Computed values

B1 sodium iodide by r2SCAN+D3(BJ)-ATM → low-frequency dielectric constant 6.6 [expt.: static permittivity 7.28 (NaCl type)]
magnesium oxide by DFT-LDA → low-frequency dielectric constant 9.3 [expt.: static permittivity 9.65 (periclase, at 1 MHz)]
HfSi3O8 (space group C2/m, no. 12) by DFT (PBE) → low-frequency dielectric constant 33.6
vacancy-ordered double perovskite cesium hexachlorostannate by DFT (r2SCAN) → low-frequency dielectric constant 5.3
Li2NbBiO6 (space group R-3, no. 148) by DFT (PBE) → low-frequency dielectric constant 45.2
lithium thiogallate (space group P-3m1, no. 164), (0001) in-plane biaxial strain of -1.5% by DFT (PBEsol) → low-frequency dielectric constant 19.7
half-Heusler TaFeSb (space group F-43m, no. 216), +1% (001) biaxial strain, out-of-plane dimension fixed by DFT (PBEsol) → low-frequency dielectric constant 36.8
magnesium chloride (space group P4_2/mnm, no. 136) by PBEsol+D3(BJ)-ATM → low-frequency dielectric constant 7.4
ScSbO4 (space group Cmmm, no. 65) by DFT (PBE) → low-frequency dielectric constant 15.2
chalcopyrite silver aluminum telluride, (001) in-plane biaxial strain of +1.5% by DFT (PBE) (remark: doubtful) → low-frequency dielectric constant 11.1
greenockite (cadmium sulfide) by DFT (PBEsol) (remark: doubtful) → low-frequency dielectric constant 9.7 [expt.: static permittivity 9.4]
Al3As2Sb (space group I-4m2, no. 119) by DFT (PBE) (remark: doubtful) → low-frequency dielectric constant 12.5
In3AlO6 (space group R3, no. 146) by DFT (PBEsol) → low-frequency dielectric constant 12.9
Mg2Zn2S3Se (space group P3m1, no. 156), (0001) in-plane biaxial strain of +0.8% by DFT (PBEsol) → low-frequency dielectric constant 8.3
Li2SrSnS4 (space group I-42m), at 3 GPa by DFT (PBEsol) → low-frequency dielectric constant 10.2
CuAgI2 (space group P-4m2, no. 115) by DFT (PBEsol) (remark: doubtful) → low-frequency dielectric constant 7.7
HZO (space group P2_1/m, no. 11), in the HfTiO4 lattice by DFT (PBEsol) → low-frequency dielectric constant 7.2 [expt.: Hf0.5Zr0.5O2 (alloy): static permittivity 61 (10 nm film, 1 kHz, zero bias, oxygen-deficient (0.1 s ozone dose), mixed orthorhombic/tetragonal, small-signal capacitance)]
Al3InAs4 (space group P-43m, no. 215), uniaxial strain ε = -0.5% along [110] by DFT (PBE) (remark: doubtful) → low-frequency dielectric constant 13.1
Al3InN4 (space group Pm-3m) by DFT (PBEsol) → low-frequency dielectric constant 45.0
SrFCl (space group P4/nmm), on the lattice of SrFBr by DFT (PBE) → low-frequency dielectric constant 14.3 [expt.: unstrained SrFCl (P4/nmm): static permittivity 7 (along c)]
AlN (space group F-43m), +2% biaxial strain in the (111) plane, other dimensions held by PW91 → low-frequency dielectric constant 9.0 [expt.: AlN (F-43m): static permittivity 8.07 (film, from the ellipsometric dielectric function)]
NaInS2 (space group Pna2_1, no. 33) by DFT (r2SCAN) → low-frequency dielectric constant 7.0
CdZn3S2Se2 (space group P3m1, no. 156), (0001) in-plane biaxial strain of -2.4% by DFT (PBE) (remark: doubtful) → low-frequency dielectric constant 10.5
SnSiO4 (space group Cmmm), +2% biaxial strain in the (001) plane by DFT (PBEsol) → low-frequency dielectric constant 13.5
tungsten disulfide (space group P6_3/mmc, no. 194), (0001) in-plane biaxial strain of -3% by PBE+D3(BJ) → low-frequency dielectric constant 11.6
B2S2Te (space group I4_1md, no. 109) by DFT (PBE) → low-frequency dielectric constant 9.1
potassium hexahydridoplatinate (space group Fm-3m, no. 225) by DFT (PBEsol) → low-frequency dielectric constant 5.6
ScInN2 (space group P3m1) by DFT (PBEsol) → low-frequency dielectric constant 13.1
defect chalcopyrite cadmium gallium telluride by DFT (PBE) (remark: doubtful) → low-frequency dielectric constant 13.1
GeTiO4 (space group F-43m, no. 216) by DFT (PBE) → low-frequency dielectric constant 5.3
w-BN (space group P63mc), +2% biaxial strain in the (11-20) plane by PBEsol+D3(BJ) → low-frequency dielectric constant 7.0 [expt.: unstrained BN (phase not stated): static permittivity 7.1]
Sc2InN3 (space group Immm, no. 71) by DFT (PBE) → low-frequency dielectric constant 49.1